formula	space group	case	functional	remark	mean atomic volume [Å³ per atom]	expt.
tetragonal AuHf2Ni2	P4/mbm	-	SevenNet-l3i5 (machine-learned potential)	-	16.2	-
orthorhombic CoNiZr	Cmcm	-	optB88-vdW	-	14.2	-
NiS2F2	C2/m	-	rev-vdW-DF2	-	15.4	-
triclinic BiLaNa2S4	P-1	-2% uniaxial strain along [001]	MACE-MPA-0 (machine-learned potential)	-	25.1	-
cubic magnesium orthogermanate	Fd-3m	at 2.5 GPa	r2SCAN meta-GGA	-	9.9	Mg2GeO4 (Fd-3m) at ambient pressure: volume 10.01 Å³/atom (diffraction)
orthorhombic C2NbZr2	Immm	-	HSE06 hybrid DFT	-	14.5	-
orthorhombic AsP3Pd2Sr	Imm2	-0.8% biaxial strain in the (010) plane	r2SCAN meta-GGA	-	20.1	-
monoclinic ordered Cs0.5K0.5IO3	Pm	-	HSE06 hybrid DFT	-	19.5	-
orthorhombic PdPtV	Pmmn	-	PET-OMat-S (machine-learned potential)	-	14.6	-
orthorhombic Ba2Pd3SiZn4	C222	-	HSE12s	-	21.5	-
orthorhombic As4BGa4P	Imm2	+1% biaxial strain in the (100) plane	r2SCAN meta-GGA	-	20.6	-
tetragonal Fe5Si7	I4mm	-1% biaxial strain in the (001) plane	r2SCAN meta-GGA	doubtful	12.4	-
hexagonal ordered Mg6ZnIn1.5Ga0.5	P-6	+1% biaxial strain in the (10-10) plane	r2SCAN meta-GGA	-	21.2	-
rhombohedral F6K2ScTl	R3	-	DFT (PBEsol)	-	17.9	-
cubic Cs2H6Pd	Fm-3m	-	r2SCAN meta-GGA	-	20.3	-
orthorhombic Au2GaPb2	Cmc21	-0.75% uniaxial strain along [100]	DFT (PBEsol)	-	24.9	-
monoclinic CaIn2O6Si	Cc	-1.2% biaxial strain in the (001) plane	PET-OMAD-S (machine-learned potential)	-	12.8	-
Ir7Al	I4/mmm	-	HSE12	-	13.9	-
face-centered cubic ruthenium metal	-	-0.5% biaxial strain in the (111) plane	r2SCAN meta-GGA	-	13.5	unstrained Ru (P63/mmc): volume 13.57 Å³/atom (diffraction)
monoclinic C6H11F6N2P	P21/c	-	PET-OMat-S+D3(BJ) (machine-learned potential)	-	9.6	volume 9.88 Å³/atom (173 K, diffraction)
orthorhombic Mo4Pt4Ru4TaW3	Immm	-4.5% biaxial strain in the (001) plane	DFT (PBEsol)	-	14.1	-
orthorhombic Mo7Ti	Cmmm	-	r2SCAN meta-GGA	-	15.7	-
tetragonal vanadium(V) fluoride	P4/n	-	PET-MAD-S 1.6+D3(BJ) (machine-learned potential)	-	13.4	VF5 (Pnma): volume 14.16 Å³/atom (diffraction)
orthorhombic Si3Ti2V	Amm2	+0.5% biaxial strain in the (010) plane	DFT (PBEsol)	-	13.8	-
cristobalite-type germanium oxide	P41212	-	DFT (PBEsol)	doubtful	14.9	GeO2 (P42/mnm): volume 9.22 Å³/atom (diffraction)
pyrite-type lead(IV) oxide	Pa-3	+1% uniaxial strain along [111]	r2SCAN meta-GGA	-	13.0	unstrained PbO2 (P42/mnm): volume 13.87 Å³/atom (diffraction)
tetragonal Al2Cu2Rh	P4/m	-1% biaxial strain in the (001) plane	DFT (PBEsol)	-	12.9	-
trigonal Hf4PtSe6Te4	P3m1	-	rev-vdW-DF2	-	26.3	-
monoclinic MoO6Sr3	P21/c	-2% biaxial strain in the (100) plane	DFT (PBEsol)	-	14.3	-
monoclinic Cd7S2Se2Te3	C2/m	-	DFT (PBEsol)	-	23.6	-
monoclinic B2Ba2MnO6	C2/m	no spin	DFT (PBEsol)	-	11.8	-
tetragonal NiPd6Zn	P4/mmm	-	r2SCAN meta-GGA	-	14.3	-